Computed values

- Zn6TiO8 [Fm-3m]: PBEsol+U low-frequency dielectric constant 22.9
- LiVSe3 [Cm]: HSE06 hybrid DFT calculated band-gap energy 1.44 eV
- SrGaAlTe2S2 [Pnc2]: r2SCAN meta-GGA maximum phonon frequency at Γ (simulation cell) 443.1 1/cm, excess enthalpy over a mechanical mixture of P4/nbm SrGaAlTe4 and P4/nbm SrGaAlS4 51.08 meV per atom
- ScBiO3 [R-3]: SCAN calculated band-gap energy 2.64 eV
- In3PAs2 [P3m1]: r2SCAN meta-GGA (remark: doubtful) direction-averaged lattice contribution to the thermal conductivity at 300 K 27.16 W/m·K, κ_L perpendicular to c at 300 K 27.61 W/m·K, κ_L along the c axis at 300 K 26.26 W/m·K, directionally averaged lattice thermal conductivity at 300 K without isotope scattering 27.22 W/m·K
- GaAl3P3Sb [Cm], -1% uniaxial strain along [010]: HISS cell volume per atom 22.1 Å^3/atom
- NiCuAl2 [P-6m2]: MACE-MPA-0 (machine-learned potential) (remark: without LO-TO splitting) highest phonon wavenumber at q = 0 (without LO–TO splitting) 314 1/cm
- MnGa4 [Im-3m]: DFT-LDA density of states within about 0.4 eV of the Fermi energy 0.526 states/eV per atom, largest atomic spin magnetic moment 0.781 Bohr magnetons; vs observed: ordered moment 0.8 μB (cubic PtHg4 type, for Mn, 1.5 K, neutron powder diffraction)
- SrCo3O4 [P4/mmm]: DFT (PBEsol) calculated band-gap energy 0.00 eV
- RbAuC2 [P42/mmc]: HSE06 hybrid DFT calculated band-gap energy 3.10 eV
- YPt2Sn [Fm-3m]: HSE06 hybrid DFT calculated band-gap energy 0.00 eV
- W2Nb2Si3Ge [Pm]: DFT (PBEsol) compression modulus 193 GPa